AcNiSi₃ [I4mm] by DFT (r2SCAN) → volume per atom 18.0 Å3/atom
KBH₄ [P6₃mc] by hybrid DFT (HSE06) → calculated energy band gap 7.44 eV
In3PO4 [P1] by DFT (r2SCAN) → magnetic moment per atom 0.00 μB/atom
Na₂HgS₂ [Ibam] by DFT (r2SCAN) → crystal density 4.28 g/cm3, E_hull (compound itself excluded from the hull) 89 meV/atom, cohesive energy (E_coh) 2.55 eV atom⁻¹
Na₂ZnGeS₄ [Pc] by r2SCAN, of the electrons alone, at long wavelengths → refractive index 2.064, double refraction 0.005
SrCaI₂F₂ [P4mm] by the Bethe-Salpeter equation (on r2SCAN's bands) → S1 exciton binding energy (BSE) 0.673 eV, splitting between the lowest singlet and the lowest bright exciton 0.000 meV, first bright exciton's total oscillator strength 2.17 per nm³, lowest bright exciton oscillator strength for optimally polarised light 3.3 per nm³, energy of the lowest singlet exciton relative to the lowest triplet 141.2 meV
Tl₂TiS₂ [P3̄m1] by r2SCAN+rVV10 → formation energy from the elements -0.93 eV atom⁻¹
anti-CdI2-type Ti₂O by r2SCAN+rVV10 → formation energy from the elements -2.03 eV atom⁻¹
KCuTe₂ [P4/nmm], wavelength: 520, thickness: 10 by DFT (r2SCAN) → yellowness (b*) 9, C* 14, flat-surface absorptance averaged over the solar spectrum 42 %, visible light transmittance of a 10 nm thick film 84 %, spectral bandwidth of optical hyperbolicity 2.00 eV
ThReN₃ [R3̄c] by r2SCAN+rVV10, for the best-conducting or the mean polarisation → energy of the first plasmon for the polarisation of highest conductivity or averaged over polarisations 14.44 eV
Sr₂NdTaO₆ [P2₁/c] by hybrid DFT (HSE06) (remark: 4f levels left out) → calculated energy band gap 5.29 eV
CsCuH2 [C2/c] by DFT (r2SCAN) → calculated energy band gap 1.58 eV
La₂YS₄ [I4̄2d] by DFT (r2SCAN) → volume per atom 22.9 Å3/atom
LiBF₄ [Cmcm] by DFT (r2SCAN) → crystal density 2.59 g/cm3, E_hull (compound itself excluded from the hull) -80 meV/atom, cohesive energy (E_coh) 5.06 eV atom⁻¹ [lab value: LiBF4 (P3121): density = 1.967 g/cm³]
Te₂SeO₇ [Pmn2₁] by DFT (r2SCAN) → ε∞ 3.97
K₂SiH₆ [P6₃mc] by DFT (r2SCAN) → formation energy from the elements -0.24 eV atom⁻¹
VBe [P4/mmm] by DFT (r2SCAN) → formation energy from the elements 0.01 eV atom⁻¹
LuMgNiAl3 [Cmcm] by DFT (r2SCAN) → phonon-limited resistivity at room temperature along the most conductive direction (r2SCAN) 8.10 micro-ohm cm, r2SCAN electrical resistivity anisotropy ratio (max/min) 3.37, electron-phonon resistivity at 77 K in the Ziman approximation 1.93 micro-ohm cm, temperature coefficient of resistivity (TCR) due to electron-phonon scattering at room temperature, calculated with r2SCAN 0.377 % per K, electron transport lifetime τtr at room temperature (Drude model, r2SCAN) 16.5 fs, r2SCAN plasma frequency 4.62 eV
Sr₃W₂O₉ [C2/c] by DFT (r2SCAN) → volume per atom 12.9 Å3/atom
CuVO₂F₂ [Cmcm] by hybrid DFT (HSE06) → calculated energy band gap 0.71 eV
SrSn [Cmcm] by r2SCAN+rVV10 → formation energy from the elements -0.82 eV atom⁻¹
NaLuHg₂O₄ [Pmma] by DFT (r2SCAN) → frequency ω of the phonon with the highest Raman intensity 688 cm^-1, dS/dΩ of the strongest Raman line with ω > 50 cm⁻¹ 1811.0 10⁻⁹ per cm and steradian, Raman efficiency summed over all non-longitudinal modes above 50 cm⁻¹ 2498.9 10⁻⁹ per cm and steradian, area fraction of the most intense Raman band among all bands above 50 cm⁻¹ (excluding longitudinal modes) 72 %, highest Γ-point phonon frequency without LO–TO splitting 753 cm^-1
Ca6ZrO8 [Fm-3m] by DFT (r2SCAN) → volume per atom 14.5 Å3/atom
LuYSb₂ [R3̄m] by DFT (r2SCAN) → E_hull (compound itself excluded from the hull) 1 meV/atom
Sr₃TiNb₄O₁₅ [P4bm] by r2SCAN, at 0 K, by one route → Psp 33.1 μC/cm2
CdIn2Te2 [Cmc21] by hybrid DFT (HSE06) → calculated direct band gap 0.48 eV
Nd₂TiS₅ [Pbam] by DFT (r2SCAN) (remark: 4f levels left out) → calculated energy band gap 0.00 eV
Fe2Co2BeB4 [Immm] by DFT (r2SCAN) → magnetic moment per atom 0.00 μB/atom
Th₃Si₄ [Immm] by phonons alone in r2SCAN, at 300 K → electron λ_mfp (300 K, r2SCAN) 6.0 nm
BaTiSi3O9 [P63] by DFT (r2SCAN) → volume per atom 14.1 Å3/atom [lab value: BaTiSi3O9 (P-6c2): volume = 13.31 Å³/atom (diffraction)]
CaAuSi [P6₃/mmc] by DFT (r2SCAN) → max. atomic moment 0.09 μ_B, saturation magnetization 0.05 T, absolute value of the spin polarization at EF 13 %, min(E_non-FM) − EFM 6 meV per magnetic atom
Cs2Cd6As5 [R3m] by r2SCAN, from the Fermi surface → average plasma frequency 1.49 eV